Calculated properties

[rigid-ion Morse (force field)] scandium aluminate [R3c, No. 161], +2% biaxial strain in the (0001) plane: atomic volume = 10.3 Å³ per atom [experiment: unstrained ScAlO3 (Pnma): volume = 9.30 Å³/atom (diffraction)]
[CHGNet 0.3.0 (machine-learned potential)] ScMg2Se3F [P-6m2]: atomic volume = 19.0 Å³ per atom